Benchmark for C6H6Cl2CuN4 (P21)

### Volume
| source | value | notes |
|---|---|---|
| r2SCAN+rVV10 | 11.01 Å³/atom | calculated |
| measured | 11.55 Å³/atom | 298 K, diffraction |